Relaxed structures from a DFT study of Ir on Mo's site in MoSe2 (P63/mmc)

They can include metastable forms and reference structures, such as a clean host or a free molecule. Learned potentials proposed many of the starting structures, and made any amorphous part.

A periodic cell (IrMo17Se36, charge -1, net moment 2 μB), relaxed in HSE06:
54
Lattice="9.916 0 0 4.958 8.5875 0 0 0 13.0926" pbc="T T T"
Se 1.83 0.838 1.51
Se 8.097 0.885 1.516
Se 4.958 0.911 1.611
Se 8.322 6.597 1.635
Se 11.523 6.609 1.636
Se 4.962 6.659 1.631
Se 3.262 3.823 1.685
Se 6.633 3.841 1.682
Se 9.902 3.612 1.924
Ir 9.932 1.337 3
Mo 6.687 7.604 3.225
Mo 13.159 7.628 3.228
Mo 3.35 1.88 3.254
Mo 6.537 1.907 3.253
Mo 4.945 4.774 3.288
Mo 9.919 7.61 3.293
Mo 8.238 4.823 3.391
Mo 11.557 4.829 3.384
Se 1.65 0.977 4.808
Se 8.282 1.026 4.79
Se 4.957 0.93 4.923
Se 3.307 3.789 4.93
Se 6.581 3.8 4.939
Se 4.96 6.721 4.865
Se 8.255 6.74 4.967
Se 11.593 6.746 4.958
Se 9.905 4.043 5.139
Se 3.303 1.904 8.18
Se 6.611 1.904 8.181
Se 9.915 1.903 8.18
Se 4.956 4.771 8.177
Se 8.258 4.766 8.176
Se 11.568 4.768 8.174
Se 6.607 7.631 8.181
Se 9.916 7.629 8.179
Se 13.222 7.633 8.181
Mo 1.655 0.954 9.82
Mo 4.961 0.953 9.816
Mo 8.267 0.955 9.821
Mo 3.308 3.819 9.816
Mo 6.612 3.818 9.818
Mo 9.919 3.819 9.811
Mo 4.96 6.679 9.817
Mo 8.266 6.675 9.814
Mo 11.572 6.676 9.815
Se 3.308 1.908 11.451
Se 6.607 1.907 11.453
Se 9.916 1.908 11.456
Se 4.955 4.767 11.455
Se 8.265 4.764 11.453
Se 11.564 4.764 11.453
Se 6.611 7.624 11.452
Se 9.915 7.625 11.451
Se 13.219 7.627 11.454

A periodic cell (IrMo17Se36, charge +1, net moment 2 μB), relaxed in HSE06 with forces of up to 0.18 eV/Å left:
54
Lattice="9.916 0 0 4.958 8.5875 0 0 0 13.0926" pbc="T T T"
Se 4.965 0.938 1.592
Se 3.303 3.803 1.637
Se 6.617 3.813 1.633
Se 9.908 3.892 1.608
Se 4.957 6.652 1.622
Se 8.278 6.688 1.607
Se 11.562 6.686 1.624
Se 1.607 0.967 1.706
Se 8.313 0.976 1.703
Mo 3.362 1.879 3.27
Mo 6.553 1.898 3.27
Ir 9.922 2.068 3.27
Mo 4.96 4.753 3.269
Mo 8.251 4.804 3.27
Mo 11.565 4.784 3.27
Mo 6.626 7.555 3.27
Mo 9.913 7.648 3.27
Mo 13.224 7.567 3.27
Se 1.607 0.966 4.834
Se 8.314 0.975 4.838
Se 4.964 0.937 4.949
Se 3.303 3.802 4.902
Se 6.617 3.813 4.907
Se 9.908 3.892 4.931
Se 4.957 6.651 4.918
Se 8.278 6.687 4.933
Se 11.563 6.685 4.916
Se 3.304 1.904 8.18
Se 6.612 1.904 8.181
Se 9.916 1.906 8.182
Se 4.958 4.767 8.182
Se 8.263 4.769 8.182
Se 11.57 4.768 8.181
Se 6.61 7.633 8.181
Se 9.917 7.631 8.183
Se 13.222 7.632 8.18
Mo 1.656 0.956 9.816
Mo 4.962 0.956 9.816
Mo 8.268 0.956 9.816
Mo 3.31 3.816 9.816
Mo 6.615 3.817 9.816
Mo 9.92 3.818 9.816
Mo 4.962 6.681 9.816
Mo 8.267 6.681 9.816
Mo 11.574 6.681 9.816
Se 9.916 1.906 11.45
Se 4.958 4.767 11.449
Se 8.263 4.768 11.449
Se 9.917 7.63 11.449
Se 3.304 1.904 11.452
Se 6.612 1.905 11.451
Se 11.57 4.768 11.45
Se 6.61 7.632 11.451
Se 13.222 7.631 11.451

A periodic cell (IrMo17Se36, charge +1), relaxed in HSE06 with forces of up to 0.16 eV/Å left:
54
Lattice="9.916 0 0 4.958 8.5875 0 0 0 13.0926" pbc="T T T"
Se 4.949 0.97 1.627
Se 3.283 3.792 1.641
Se 6.643 3.791 1.641
Se 9.924 3.975 1.577
Se 4.955 6.579 1.598
Se 8.265 6.708 1.603
Se 11.565 6.723 1.609
Se 1.527 0.936 1.73
Se 8.406 0.949 1.737
Mo 3.289 1.888 3.27
Mo 6.613 1.889 3.269
Ir 9.934 2.231 3.269
Mo 4.957 4.727 3.27
Mo 8.3 4.825 3.269
Mo 11.542 4.823 3.269
Mo 6.56 7.475 3.269
Mo 13.266 7.493 3.268
Mo 9.906 7.67 3.269
Se 1.528 0.935 4.81
Se 8.406 0.947 4.801
Se 4.95 0.97 4.912
Se 3.283 3.791 4.899
Se 6.644 3.79 4.898
Se 4.954 6.579 4.94
Se 8.265 6.708 4.936
Se 11.567 6.723 4.929
Se 9.924 3.975 4.962
Se 3.302 1.9 8.18
Se 6.612 1.899 8.18
Se 9.916 1.906 8.182
Se 4.958 4.759 8.183
Se 8.261 4.767 8.183
Se 11.57 4.768 8.182
Se 6.609 7.629 8.182
Se 9.916 7.63 8.183
Se 13.224 7.629 8.182
Mo 1.655 0.953 9.817
Mo 4.962 0.953 9.816
Mo 8.269 0.953 9.817
Mo 3.308 3.811 9.816
Mo 6.615 3.81 9.816
Mo 9.92 3.817 9.816
Mo 4.963 6.674 9.816
Mo 8.266 6.68 9.816
Mo 11.574 6.68 9.816
Se 4.958 4.759 11.45
Se 8.261 4.766 11.449
Se 11.571 4.767 11.45
Se 3.303 1.901 11.453
Se 6.612 1.899 11.453
Se 9.916 1.906 11.451
Se 6.609 7.628 11.451
Se 9.917 7.63 11.45
Se 13.224 7.628 11.451

A periodic cell (IrMo17Se36, net moment 3 μB), relaxed in HSE06:
54
Lattice="9.916 0 0 4.958 8.5875 0 0 0 13.0926" pbc="T T T"
Se 4.952 0.94 1.619
Se 3.304 3.817 1.642
Se 6.61 3.819 1.642
Se 4.959 6.68 1.645
Se 8.284 6.688 1.601
Se 11.55 6.681 1.613
Se 1.651 0.933 1.67
Se 8.286 0.967 1.702
Se 9.901 3.83 1.666
Mo 3.336 1.905 3.274
Mo 6.549 1.909 3.274
Ir 9.963 1.94 3.273
Mo 4.956 4.768 3.274
Mo 8.235 4.835 3.274
Mo 11.582 4.806 3.274
Mo 6.658 7.572 3.274
Mo 9.907 7.623 3.274
Mo 13.182 7.577 3.274
Se 8.287 0.966 4.846
Se 1.652 0.933 4.878
Se 4.951 0.939 4.929
Se 3.304 3.816 4.906
Se 6.611 3.818 4.906
Se 9.901 3.83 4.881
Se 4.959 6.678 4.903
Se 8.284 6.687 4.946
Se 11.552 6.681 4.934
Se 3.304 1.908 8.184
Se 6.611 1.908 8.184
Se 9.915 1.908 8.184
Se 4.957 4.77 8.185
Se 8.263 4.77 8.185
Se 11.568 4.77 8.184
Se 6.61 7.634 8.185
Se 9.916 7.634 8.186
Se 13.221 7.634 8.184
Mo 1.655 0.958 9.82
Mo 4.961 0.959 9.82
Mo 8.267 0.958 9.82
Mo 3.308 3.82 9.82
Mo 6.614 3.82 9.82
Mo 9.919 3.819 9.82
Mo 4.961 6.683 9.82
Mo 8.266 6.682 9.82
Mo 11.573 6.683 9.82
Se 3.304 1.908 11.456
Se 6.611 1.907 11.457
Se 9.916 1.908 11.456
Se 4.957 4.77 11.455
Se 8.263 4.77 11.456
Se 11.568 4.77 11.456
Se 6.61 7.633 11.455
Se 9.917 7.633 11.454
Se 13.221 7.634 11.456

A periodic cell (IrMo17Se36, net moment 1 μB), relaxed in HSE06 with forces of up to 0.24 eV/Å left:
54
Lattice="9.916 0 0 4.958 8.5875 0 0 0 13.0926" pbc="T T T"
Se 4.947 0.95 1.612
Se 3.274 3.794 1.648
Se 6.613 3.815 1.642
Se 9.89 3.926 1.605
Se 4.954 6.626 1.635
Se 8.29 6.686 1.587
Se 11.548 6.697 1.608
Se 1.605 0.9 1.695
Se 8.401 1.004 1.768
Mo 3.302 1.87 3.274
Mo 6.543 1.903 3.274
Ir 10.07 2.152 3.274
Mo 4.937 4.732 3.274
Mo 8.24 4.835 3.274
Mo 11.531 4.802 3.274
Mo 6.654 7.485 3.273
Mo 13.194 7.529 3.273
Mo 9.906 7.644 3.274
Se 8.401 1.002 4.78
Se 1.605 0.899 4.853
Se 4.947 0.949 4.936
Se 3.273 3.795 4.9
Se 6.613 3.815 4.905
Se 9.89 3.927 4.942
Se 4.953 6.626 4.912
Se 11.549 6.697 4.939
Se 8.29 6.685 4.961
Se 3.302 1.903 8.183
Se 6.61 1.903 8.183
Se 9.914 1.905 8.185
Se 4.954 4.764 8.184
Se 8.259 4.766 8.186
Se 11.567 4.767 8.184
Se 6.607 7.63 8.185
Se 9.914 7.632 8.186
Se 13.22 7.631 8.183
Mo 1.653 0.954 9.821
Mo 4.96 0.955 9.82
Mo 8.266 0.955 9.82
Mo 3.305 3.814 9.82
Mo 6.611 3.814 9.82
Mo 9.917 3.816 9.82
Mo 4.959 6.677 9.82
Mo 8.264 6.68 9.82
Mo 11.572 6.68 9.82
Se 3.302 1.903 11.458
Se 6.61 1.903 11.458
Se 9.914 1.905 11.456
Se 4.954 4.764 11.456
Se 8.259 4.766 11.454
Se 11.567 4.767 11.455
Se 6.607 7.629 11.456
Se 9.915 7.631 11.454
Se 13.221 7.63 11.456

A periodic cell (IrMo17Se36, charge +2, net moment 1 μB), relaxed in DD-RSH-CAM:
54
Lattice="9.916 0 0 4.958 8.5875 0 0 0 13.0926" pbc="T T T"
Se 4.955 0.969 1.632
Se 3.299 3.808 1.634
Se 6.627 3.811 1.63
Se 9.914 3.917 1.606
Se 4.955 6.635 1.616
Se 8.275 6.697 1.6
Se 11.557 6.702 1.616
Se 1.575 0.951 1.702
Se 8.339 0.957 1.695
Mo 3.299 1.905 3.276
Mo 6.611 1.908 3.275
Ir 9.911 2.116 3.274
Mo 4.961 4.748 3.274
Mo 8.276 4.809 3.275
Mo 11.552 4.799 3.274
Mo 6.612 7.538 3.274
Mo 13.224 7.553 3.273
Mo 9.908 7.652 3.274
Se 1.575 0.949 4.848
Se 4.956 0.969 4.918
Se 8.339 0.954 4.852
Se 3.299 3.809 4.915
Se 6.627 3.811 4.919
Se 9.915 3.917 4.942
Se 4.955 6.633 4.931
Se 8.275 6.696 4.949
Se 11.559 6.702 4.932
Se 3.304 1.909 8.184
Se 6.612 1.908 8.184
Se 9.917 1.913 8.186
Se 4.958 4.772 8.187
Se 8.263 4.775 8.185
Se 11.57 4.775 8.185
Se 6.611 7.639 8.185
Se 9.916 7.638 8.187
Se 13.223 7.637 8.185
Mo 1.657 0.962 9.821
Mo 4.963 0.963 9.82
Mo 8.269 0.962 9.82
Mo 3.31 3.822 9.82
Mo 6.617 3.821 9.819
Mo 9.921 3.825 9.819
Mo 4.963 6.687 9.82
Mo 8.268 6.688 9.82
Mo 11.574 6.688 9.82
Se 3.304 1.91 11.457
Se 6.612 1.91 11.457
Se 9.916 1.913 11.454
Se 4.959 4.771 11.453
Se 8.263 4.775 11.453
Se 11.569 4.775 11.454
Se 6.611 7.638 11.456
Se 9.917 7.638 11.454
Se 13.222 7.637 11.455

A periodic cell (IrMo17Se36, net moment 1 μB), relaxed in DD-RSH-CAM:
54
Lattice="9.916 0 0 4.958 8.5875 0 0 0 13.0926" pbc="T T T"
Se 4.959 0.941 1.588
Se 9.915 3.96 1.577
Se 4.957 6.601 1.615
Se 8.269 6.698 1.612
Se 11.56 6.704 1.619
Se 1.544 0.963 1.743
Se 8.375 0.965 1.743
Se 3.285 3.786 1.651
Se 6.635 3.793 1.652
Mo 3.358 1.86 3.274
Mo 6.555 1.869 3.274
Ir 9.916 2.206 3.274
Mo 4.955 4.729 3.274
Mo 8.288 4.814 3.273
Mo 11.545 4.804 3.274
Mo 6.586 7.502 3.273
Mo 13.237 7.513 3.273
Mo 9.905 7.662 3.274
Se 1.545 0.962 4.806
Se 8.374 0.963 4.804
Se 3.286 3.786 4.897
Se 6.636 3.793 4.895
Se 4.957 6.6 4.931
Se 8.268 6.698 4.936
Se 11.562 6.704 4.928
Se 4.958 0.94 4.959
Se 9.915 3.96 4.971
Se 3.303 1.901 8.182
Se 6.613 1.9 8.182
Se 9.916 1.905 8.184
Se 4.958 4.761 8.184
Se 8.261 4.766 8.186
Se 11.571 4.767 8.185
Se 6.609 7.63 8.183
Se 9.916 7.63 8.186
Se 13.224 7.63 8.183
Mo 1.655 0.954 9.821
Mo 4.962 0.954 9.82
Mo 8.27 0.954 9.821
Mo 3.31 3.812 9.82
Mo 6.614 3.812 9.82
Mo 9.92 3.816 9.821
Mo 4.963 6.675 9.82
Mo 8.266 6.68 9.82
Mo 11.575 6.68 9.82
Se 3.303 1.901 11.459
Se 6.613 1.901 11.459
Se 9.916 1.905 11.458
Se 4.958 4.761 11.457
Se 8.261 4.766 11.454
Se 11.571 4.767 11.455
Se 6.609 7.629 11.457
Se 9.918 7.629 11.455
Se 13.224 7.628 11.457

A periodic cell (IrMo17Se36, charge -1), relaxed in DD-RSH-CAM:
54
Lattice="9.916 0 0 4.958 8.5875 0 0 0 13.0926" pbc="T T T"
Se 1.895 0.767 1.433
Se 4.993 0.92 1.622
Se 8.192 0.981 1.596
Se 8.352 6.561 1.639
Se 4.954 6.661 1.645
Se 3.2 3.808 1.685
Se 6.562 3.864 1.669
Se 11.574 6.629 1.665
Se 9.843 3.622 1.92
Ir 10.133 1.366 3.022
Mo 3.277 1.817 3.243
Mo 6.731 7.59 3.216
Mo 6.52 1.986 3.272
Mo 4.896 4.755 3.292
Mo 9.944 7.596 3.292
Mo 13.2 7.675 3.252
Mo 8.153 4.792 3.394
Mo 11.5 4.788 3.379
Se 8.376 1.156 4.752
Se 1.697 0.875 4.86
Se 4.957 0.934 4.912
Se 3.239 3.767 4.922
Se 4.972 6.722 4.862
Se 11.618 6.74 4.941
Se 6.505 3.83 4.971
Se 8.276 6.712 4.961
Se 9.849 4.042 5.143
Se 3.301 1.903 8.177
Se 6.607 1.904 8.176
Se 9.914 1.902 8.176
Se 4.947 4.771 8.174
Se 8.254 4.765 8.172
Se 11.563 4.768 8.168
Se 6.604 7.628 8.179
Se 9.915 7.629 8.175
Se 13.218 7.634 8.175
Mo 1.653 0.952 9.818
Mo 4.959 0.953 9.814
Mo 8.264 0.956 9.816
Mo 3.3 3.818 9.813
Mo 6.605 3.818 9.814
Mo 9.915 3.818 9.807
Mo 4.954 6.679 9.813
Mo 8.264 6.673 9.81
Mo 11.569 6.676 9.812
Se 3.306 1.907 11.449
Se 8.261 4.762 11.449
Se 6.608 7.619 11.447
Se 9.912 7.624 11.449
Se 6.606 1.907 11.45
Se 9.913 1.907 11.453
Se 4.947 4.767 11.452
Se 11.558 4.765 11.452
Se 13.215 7.629 11.453

A periodic cell (IrMo17Se36, charge -2, net moment 1 μB), relaxed in DD-RSH-CAM with forces of up to 0.12 eV/Å left:
54
Lattice="9.916 0 0 4.958 8.5875 0 0 0 13.0926" pbc="T T T"
Se 1.882 0.778 1.451
Se 4.981 0.903 1.601
Se 8.147 0.952 1.567
Se 8.352 6.562 1.637
Se 11.559 6.634 1.631
Se 4.953 6.659 1.645
Se 3.221 3.801 1.69
Se 6.591 3.861 1.676
Se 9.885 3.577 1.964
Ir 10.054 1.287 3.015
Mo 3.322 1.82 3.241
Mo 6.723 7.585 3.217
Mo 13.171 7.656 3.243
Mo 6.495 1.949 3.26
Mo 4.914 4.763 3.289
Mo 9.947 7.598 3.292
Mo 8.195 4.804 3.397
Mo 11.526 4.859 3.381
Se 1.697 0.903 4.84
Se 8.339 1.123 4.753
Se 4.956 0.923 4.928
Se 3.264 3.755 4.909
Se 4.966 6.721 4.859
Se 6.529 3.823 4.955
Se 8.275 6.719 4.963
Se 11.612 6.76 4.974
Se 9.877 4.006 5.143
Se 3.304 1.9 8.173
Se 6.611 1.901 8.173
Se 9.917 1.899 8.171
Se 4.952 4.768 8.168
Se 8.26 4.761 8.163
Se 11.566 4.763 8.161
Se 6.607 7.625 8.175
Se 9.918 7.625 8.17
Se 13.223 7.63 8.171
Mo 1.657 0.949 9.815
Mo 4.963 0.949 9.811
Mo 8.267 0.953 9.814
Mo 3.304 3.816 9.81
Mo 6.61 3.815 9.812
Mo 9.919 3.814 9.803
Mo 4.958 6.675 9.811
Mo 8.267 6.668 9.807
Mo 11.573 6.67 9.808
Se 3.309 1.905 11.448
Se 6.61 1.904 11.45
Se 8.265 4.758 11.448
Se 6.613 7.617 11.447
Se 9.916 7.619 11.446
Se 9.917 1.903 11.453
Se 4.952 4.764 11.451
Se 11.562 4.761 11.451
Se 13.218 7.625 11.451

A periodic cell (IrMo17Se36, charge -3), relaxed in DD-RSH-CAM:
54
Lattice="9.916 0 0 4.958 8.5875 0 0 0 13.0926" pbc="T T T"
Se 1.862 0.861 1.513
Se 8.071 0.909 1.531
Se 4.967 0.893 1.575
Se 8.33 6.577 1.64
Se 11.524 6.593 1.629
Se 4.963 6.687 1.647
Se 3.27 3.838 1.682
Se 6.612 3.866 1.667
Se 9.905 3.538 1.993
Ir 9.929 1.202 3.022
Mo 6.728 7.62 3.228
Mo 13.115 7.626 3.235
Mo 3.425 1.904 3.25
Mo 6.466 1.95 3.251
Mo 4.943 4.788 3.288
Mo 9.931 7.594 3.294
Mo 8.207 4.803 3.392
Mo 11.573 4.827 3.381
Se 1.684 1.005 4.795
Se 8.255 1.065 4.77
Se 3.316 3.804 4.927
Se 6.554 3.828 4.948
Se 4.963 6.748 4.862
Se 4.965 0.915 4.958
Se 8.261 6.728 4.963
Se 11.59 6.728 4.974
Se 9.893 3.977 5.123
Se 3.303 1.908 8.175
Se 6.611 1.908 8.176
Se 9.914 1.905 8.169
Se 4.956 4.779 8.167
Se 8.261 4.766 8.162
Se 11.566 4.768 8.158
Se 6.607 7.633 8.177
Se 9.917 7.631 8.17
Se 13.222 7.635 8.171
Mo 1.655 0.958 9.819
Mo 4.963 0.957 9.816
Mo 8.267 0.957 9.819
Mo 3.304 3.825 9.814
Mo 6.612 3.821 9.816
Mo 9.919 3.821 9.807
Mo 4.959 6.683 9.817
Mo 8.266 6.672 9.811
Mo 11.573 6.672 9.81
Se 3.308 1.913 11.454
Se 6.61 1.911 11.458
Se 9.915 1.909 11.46
Se 4.955 4.773 11.458
Se 8.264 4.764 11.457
Se 11.561 4.767 11.458
Se 6.614 7.628 11.456
Se 9.916 7.624 11.451
Se 13.216 7.631 11.459

A periodic cell (IrMo17Se36, net moment 1 μB), relaxed in DD-RSH-CAM with forces of up to 0.14 eV/Å left:
54
Lattice="9.916 0 0 4.958 8.5875 0 0 0 13.0926" pbc="T T T"
Se 1.83 0.819 1.511
Se 4.983 0.916 1.614
Se 6.55 3.845 1.635
Se 8.317 6.616 1.608
Se 4.954 6.678 1.639
Se 11.58 6.651 1.642
Se 8.258 1.012 1.668
Se 3.242 3.799 1.654
Se 9.848 3.674 1.812
Ir 10.157 1.554 3.153
Mo 6.698 7.601 3.24
Mo 3.296 1.831 3.259
Mo 6.51 1.964 3.274
Mo 4.91 4.763 3.275
Mo 8.145 4.806 3.317
Mo 11.532 4.773 3.308
Mo 9.937 7.594 3.277
Mo 13.211 7.652 3.265
Se 8.32 1.087 4.809
Se 1.736 0.868 4.916
Se 4.963 0.918 4.924
Se 3.259 3.783 4.905
Se 6.526 3.834 4.942
Se 4.966 6.705 4.882
Se 11.596 6.693 4.923
Se 9.85 3.903 4.986
Se 8.285 6.679 4.952
Se 3.3 1.9 8.183
Se 6.606 1.902 8.182
Se 9.912 1.898 8.183
Se 4.947 4.766 8.182
Se 8.255 4.761 8.181
Se 11.563 4.764 8.179
Se 6.604 7.624 8.185
Se 9.913 7.626 8.182
Se 13.216 7.629 8.181
Mo 1.653 0.95 9.821
Mo 4.958 0.95 9.818
Mo 8.264 0.952 9.82
Mo 3.301 3.814 9.818
Mo 6.606 3.815 9.819
Mo 9.915 3.812 9.816
Mo 4.953 6.676 9.819
Mo 8.264 6.673 9.818
Mo 11.569 6.675 9.819
Se 3.303 1.902 11.454
Se 6.605 1.902 11.454
Se 9.912 1.901 11.456
Se 4.948 4.764 11.456
Se 8.259 4.759 11.455
Se 11.559 4.762 11.457
Se 6.606 7.619 11.452
Se 9.912 7.624 11.454
Se 13.215 7.627 11.457

A periodic cell (IrMo17Se36, charge +3), relaxed in DD-RSH-CAM with forces of up to 0.14 eV/Å left:
54
Lattice="9.916 0 0 4.958 8.5875 0 0 0 13.0926" pbc="T T T"
Se 4.956 0.956 1.639
Se 3.307 3.807 1.635
Se 6.611 3.814 1.63
Se 9.908 3.865 1.638
Se 4.96 6.656 1.621
Se 8.277 6.686 1.606
Se 11.561 6.683 1.628
Se 1.615 0.942 1.69
Se 8.307 0.958 1.681
Mo 3.306 1.907 3.286
Mo 6.603 1.911 3.282
Ir 9.915 2.008 3.288
Mo 4.956 4.76 3.279
Mo 8.245 4.803 3.28
Mo 11.571 4.782 3.28
Mo 6.616 7.552 3.278
Mo 9.908 7.634 3.282
Mo 13.223 7.579 3.274
Se 1.62 0.936 4.886
Se 8.3 0.948 4.886
Se 4.958 0.959 4.925
Se 3.307 3.815 4.926
Se 6.613 3.816 4.93
Se 9.909 3.87 4.921
Se 4.954 6.65 4.936
Se 11.563 6.689 4.932
Se 8.274 6.687 4.955
Se 3.305 1.9 8.183
Se 6.61 1.9 8.181
Se 9.917 1.904 8.185
Se 4.957 4.771 8.184
Se 8.266 4.77 8.181
Se 11.567 4.768 8.18
Se 6.612 7.634 8.181
Se 9.914 7.632 8.182
Se 13.222 7.632 8.179
Mo 1.659 0.957 9.817
Mo 4.963 0.954 9.817
Mo 8.267 0.958 9.813
Mo 3.309 3.819 9.811
Mo 6.62 3.817 9.808
Mo 9.921 3.82 9.809
Mo 4.963 6.687 9.815
Mo 8.268 6.684 9.814
Mo 11.573 6.683 9.81
Se 3.304 1.906 11.447
Se 6.611 1.907 11.446
Se 9.915 1.909 11.444
Se 4.959 4.767 11.438
Se 8.263 4.769 11.443
Se 11.568 4.771 11.443
Se 6.611 7.634 11.446
Se 9.917 7.629 11.444
Se 13.216 7.634 11.442

A periodic cell (IrMo17Se36, charge +3), relaxed in DD-RSH-CAM:
54
Lattice="9.916 0 0 4.958 8.5875 0 0 0 13.0926" pbc="T T T"
Se 4.956 0.958 1.639
Se 3.298 3.802 1.636
Se 6.627 3.805 1.631
Se 9.915 3.91 1.616
Se 4.954 6.626 1.62
Se 8.277 6.689 1.601
Se 11.558 6.695 1.619
Se 1.575 0.941 1.707
Se 8.336 0.948 1.698
Mo 3.295 1.898 3.277
Mo 6.616 1.903 3.277
Ir 9.908 2.106 3.278
Mo 4.961 4.739 3.277
Mo 8.272 4.804 3.277
Mo 11.556 4.794 3.279
Mo 6.614 7.529 3.276
Mo 13.222 7.548 3.277
Mo 9.908 7.64 3.277
Se 1.576 0.942 4.848
Se 8.334 0.949 4.857
Se 4.956 0.96 4.915
Se 3.299 3.803 4.919
Se 6.625 3.806 4.923
Se 9.914 3.912 4.941
Se 4.953 6.628 4.933
Se 11.558 6.697 4.936
Se 8.275 6.691 4.953
Se 3.303 1.904 8.185
Se 6.611 1.904 8.185
Se 9.915 1.906 8.188
Se 4.957 4.766 8.188
Se 8.261 4.769 8.188
Se 11.569 4.769 8.188
Se 6.609 7.631 8.187
Se 9.916 7.631 8.188
Se 13.221 7.631 8.187
Mo 1.657 0.956 9.817
Mo 4.963 0.957 9.816
Mo 8.27 0.956 9.817
Mo 3.311 3.816 9.816
Mo 6.616 3.816 9.816
Mo 9.921 3.819 9.816
Mo 4.964 6.679 9.816
Mo 8.268 6.682 9.817
Mo 11.575 6.681 9.817
Se 3.305 1.903 11.448
Se 6.611 1.902 11.448
Se 9.916 1.904 11.445
Se 4.958 4.764 11.445
Se 8.263 4.766 11.445
Se 11.57 4.766 11.446
Se 6.61 7.629 11.447
Se 9.917 7.63 11.445
Se 13.223 7.628 11.447

A periodic cell (IrMo17Se36, charge -1, net moment 2 μB), relaxed in DD-RSH-CAM:
54
Lattice="9.916 0 0 4.958 8.5875 0 0 0 13.0926" pbc="T T T"
Se 1.83 0.837 1.51
Se 8.098 0.886 1.516
Se 4.958 0.91 1.609
Se 8.322 6.598 1.633
Se 11.524 6.611 1.635
Se 4.962 6.658 1.63
Se 3.262 3.822 1.684
Se 6.634 3.841 1.681
Se 9.902 3.617 1.921
Ir 9.933 1.343 2.998
Mo 6.685 7.603 3.225
Mo 13.161 7.628 3.229
Mo 3.35 1.879 3.254
Mo 6.536 1.906 3.253
Mo 4.945 4.773 3.288
Mo 9.918 7.609 3.293
Mo 8.239 4.825 3.392
Mo 11.555 4.83 3.384
Se 1.652 0.976 4.809
Se 8.282 1.027 4.792
Se 4.957 0.929 4.925
Se 3.307 3.788 4.931
Se 6.581 3.799 4.94
Se 4.96 6.72 4.867
Se 8.256 6.74 4.969
Se 11.593 6.746 4.96
Se 9.904 4.041 5.141
Se 3.303 1.904 8.179
Se 6.611 1.904 8.18
Se 9.915 1.903 8.18
Se 4.956 4.771 8.176
Se 8.258 4.766 8.175
Se 11.568 4.767 8.173
Se 6.607 7.631 8.181
Se 9.916 7.629 8.178
Se 13.222 7.633 8.18
Mo 1.656 0.954 9.82
Mo 4.961 0.953 9.816
Mo 8.267 0.955 9.821
Mo 3.308 3.819 9.816
Mo 6.611 3.818 9.818
Mo 9.919 3.819 9.811
Mo 4.961 6.679 9.818
Mo 8.266 6.675 9.814
Mo 11.572 6.676 9.815
Se 3.308 1.908 11.452
Se 6.607 1.907 11.454
Se 9.916 1.907 11.457
Se 4.955 4.767 11.456
Se 8.265 4.763 11.454
Se 11.564 4.764 11.454
Se 6.611 7.624 11.453
Se 9.915 7.625 11.452
Se 13.219 7.626 11.454

A periodic cell (IrMo17Se36, charge +1, net moment 2 μB), relaxed in DD-RSH-CAM with forces of up to 0.14 eV/Å left:
54
Lattice="9.916 0 0 4.958 8.5875 0 0 0 13.0926" pbc="T T T"
Se 4.965 0.938 1.59
Se 3.303 3.803 1.637
Se 6.617 3.813 1.631
Se 9.908 3.894 1.607
Se 4.957 6.653 1.62
Se 8.279 6.688 1.605
Se 11.562 6.686 1.623
Se 1.608 0.967 1.706
Se 8.311 0.974 1.702
Mo 3.363 1.879 3.27
Mo 6.553 1.899 3.271
Ir 9.92 2.067 3.27
Mo 4.961 4.754 3.269
Mo 8.25 4.804 3.27
Mo 11.566 4.784 3.27
Mo 6.627 7.554 3.27
Mo 9.913 7.648 3.27
Mo 13.225 7.566 3.27
Se 1.608 0.966 4.835
Se 8.312 0.973 4.839
Se 3.303 3.803 4.903
Se 6.617 3.813 4.909
Se 9.908 3.893 4.932
Se 4.957 6.651 4.919
Se 8.279 6.687 4.935
Se 11.562 6.686 4.917
Se 4.965 0.937 4.951
Se 3.304 1.904 8.18
Se 6.612 1.904 8.18
Se 9.916 1.906 8.181
Se 4.957 4.767 8.181
Se 8.263 4.768 8.181
Se 11.57 4.768 8.181
Se 6.61 7.633 8.18
Se 9.916 7.631 8.182
Se 13.222 7.632 8.18
Mo 1.656 0.956 9.816
Mo 4.962 0.956 9.816
Mo 8.269 0.956 9.816
Mo 3.31 3.816 9.816
Mo 6.615 3.817 9.816
Mo 9.92 3.818 9.816
Mo 4.962 6.681 9.816
Mo 8.267 6.681 9.816
Mo 11.574 6.681 9.816
Se 4.958 4.767 11.45
Se 9.917 7.63 11.45
Se 3.304 1.904 11.453
Se 6.612 1.905 11.452
Se 9.916 1.906 11.451
Se 8.263 4.768 11.45
Se 11.57 4.768 11.451
Se 6.61 7.632 11.452
Se 13.222 7.631 11.452

A periodic cell (IrMo17Se36, charge +1), relaxed in DD-RSH-CAM with forces of up to 0.17 eV/Å left:
54
Lattice="9.916 0 0 4.958 8.5875 0 0 0 13.0926" pbc="T T T"
Se 4.947 0.972 1.627
Se 3.284 3.793 1.639
Se 6.643 3.793 1.64
Se 9.925 3.974 1.58
Se 4.954 6.582 1.6
Se 8.27 6.706 1.597
Se 11.559 6.723 1.604
Se 1.534 0.93 1.728
Se 8.403 0.948 1.738
Mo 3.288 1.891 3.27
Mo 6.611 1.892 3.269
Ir 9.939 2.223 3.269
Mo 4.957 4.727 3.27
Mo 8.299 4.827 3.269
Mo 11.545 4.826 3.269
Mo 6.569 7.472 3.269
Mo 13.254 7.494 3.268
Mo 9.904 7.668 3.269
Se 1.535 0.93 4.812
Se 8.403 0.947 4.8
Se 4.948 0.971 4.911
Se 3.284 3.793 4.9
Se 6.644 3.792 4.899
Se 4.953 6.582 4.937
Se 8.27 6.706 4.942
Se 11.561 6.723 4.934
Se 9.926 3.975 4.959
Se 3.302 1.9 8.179
Se 6.612 1.899 8.179
Se 9.916 1.905 8.182
Se 4.957 4.759 8.182
Se 8.26 4.766 8.183
Se 11.57 4.767 8.182
Se 6.609 7.629 8.181
Se 9.916 7.631 8.182
Se 13.223 7.629 8.181
Mo 1.655 0.954 9.817
Mo 4.962 0.954 9.816
Mo 8.269 0.953 9.817
Mo 3.308 3.811 9.816
Mo 6.615 3.81 9.817
Mo 9.92 3.817 9.816
Mo 4.963 6.675 9.816
Mo 8.267 6.68 9.817
Mo 11.574 6.68 9.816
Se 8.261 4.766 11.449
Se 3.303 1.901 11.454
Se 6.612 1.899 11.454
Se 9.916 1.906 11.451
Se 4.957 4.759 11.451
Se 11.57 4.767 11.45
Se 6.609 7.628 11.452
Se 9.917 7.63 11.451
Se 13.224 7.627 11.452
